TaNb3CN3 (space group P3m1) / hybrid DFT (HSE06) / average volume per atom 13.1 Å³ per atom
AuInPd (space group F-43m) / SevenNet-0 (machine-learned potential) / average volume per atom 21.5 Å³ per atom
Ag1 Ca2 (space group I4/mcm) / optPBE-vdW / average volume per atom 31.1 Å³ per atom
Cd1 I3 (space group C2) / hybrid DFT (HSE06) (remark: doubtful: it relaxed to a cell whose proportions differ from the given one's by over 8%) / average volume per atom 51.7 Å³ per atom
Ga3AlPAs3 (space group Pmm2), -3% biaxial strain in the (001) plane / GFN1-xTB (tight binding) / average volume per atom 22.4 Å³ per atom
Ge1 Sb1 Te3 (space group P2$_{1}$/m) / rVV10 / average volume per atom 31.9 Å³ per atom
Pb2 S3 Te1 Zn2 (space group Pm) / HISS / average volume per atom 26.3 Å³ per atom
Bi2Si2O7 (space group C2/m), at 12 GPa / PBEsol+D3(BJ) / average volume per atom 11.3 Å³ per atom
Si8 Ta1 W3 (space group Pmmm) / AM05 / average volume per atom 13.6 Å³ per atom
Ga3 P2 Sb1 (space group I$\bar{4}$m2), ε$_{biax}$ = +2.4% in the (001) plane / DFT (r2SCAN) / average volume per atom 23.5 Å³ per atom
Cd1 K1 Rb1 Te2 (space group I$\bar{4}$m2) / r2SCAN+D4 / average volume per atom 38.9 Å³ per atom
CsTaF6 (space group Fm-3m) / hybrid DFT (HSE06) / average volume per atom 29.9 Å³ per atom
YCoAl5 (space group P4/mmm), +1% uniaxial strain along [100] / DFT-PBEsol / average volume per atom 17.0 Å³ per atom
Cd2Al2Se5 (space group P-3m1) / SevenNet-l3i5+D3(BJ) (machine-learned potential) / average volume per atom 24.3 Å³ per atom
C1 Hf3 Mo1 N3 (space group Pm$\bar{3}$m) / DFT-PBEsol / average volume per atom 11.3 Å³ per atom
Br3 Cl1 Cu1 Rb2 (space group Amm2) / MACE-MPA-0 (machine-learned potential) (remark: not the ground state) / average volume per atom 39.2 Å³ per atom
Cu1 Li1 Mg1 Zn1 (space group F$\bar{4}$3m) / HISS / average volume per atom 15.5 Å³ per atom
In1 N3 Sc2 (space group P$\bar{3}$m1), at a pressure of 4 GPa / PET-MAD-S 1.6+D3(BJ) (machine-learned potential) / average volume per atom 11.3 Å³ per atom
As7 Ga8 P1 (space group R3m) / DFT (r2SCAN) / average volume per atom 22.4 Å³ per atom
Ce4Mn4SiGe3 (space group I4mm), at 20 GPa / DFT-PBEsol / average volume per atom 15.9 Å³ per atom
Cu1 Ir1 Nb1 Ru1 (space group Pmmm) / vdW-DF3-opt2 / average volume per atom 14.2 Å³ per atom
MgPb2SnSe2S2 (space group P2/m) / SCAN / average volume per atom 25.1 Å³ per atom
Fe2 Ni1 V1 (space group R$\bar{3}$m) / DFT (r2SCAN) (remark: doubtful) / average volume per atom 12.0 Å³ per atom
10H-SiC (space group P3m1) / SevenNet-l3i5 (machine-learned potential) / average volume per atom 10.5 Å³ per atom; vs observed: volume 10.34 Å³/atom (diffraction)
As1 Ca1 Cd1 Sb1 Sr1 (space group Cmc2$_{1}$) / hybrid DFT (HSE06) / average volume per atom 29.7 Å³ per atom
C1 Mo1 Ti1 (space group R$\bar{3}$m) / HISS / average volume per atom 12.3 Å³ per atom
Ca1 H1 N1 Sr1 (space group R3m) / r2SCAN-L / average volume per atom 17.7 Å³ per atom
Hf1 Ru2 Si1 (space group Fm$\bar{3}$m) / MS-B86bl / average volume per atom 14.5 Å³ per atom
Cu1 S1 Tl1 (space group P4/nmm) / r2SCAN+rVV10 / average volume per atom 20.5 Å³ per atom
Ca1 F1 La1 S2 (space group P4/nmm) / DFT-PBEsol / average volume per atom 22.1 Å³ per atom
S1 Se1 W1 (space group Cm) / GFN1-xTB (tight binding) (remark: doubtful: it relaxed to a cell whose proportions differ from the given one's by over 8%) / average volume per atom 17.7 Å³ per atom
cubic perovskite RbCaBr$_{3}$ / PET-MAD-S 1.6 (machine-learned potential) / average volume per atom 36.6 Å³ per atom